- rock-salt tantalum carbide, at 5 GPa: PBEsol resistivity ρ at 300 K 13.9 μΩ cm; vs measured: TaC (NaCl type, Fm-3m) at ambient pressure: resistivity 30 μΩ cm
- fcc copper, at 8 GPa: r2SCAN resistivity ρ at 300 K 1.5 μΩ cm; vs measured: Cu (fcc, Fm-3m) at ambient pressure: resistivity 1.72 μΩ cm (293 K)
- rock-salt YS [Fm-3m], -1% uniaxial strain along [110]: r2SCAN resistivity ρ at 300 K 25.2 μΩ cm
- AlRu [P6_3/mmc, No. 194], on the lattice of AlCu: r2SCAN resistivity ρ at 300 K 9.7 μΩ cm; vs measured: unstrained AlRu (Pm-3m): resistivity 14.3 μΩ cm (polycrystal, 300 K, van der Pauw)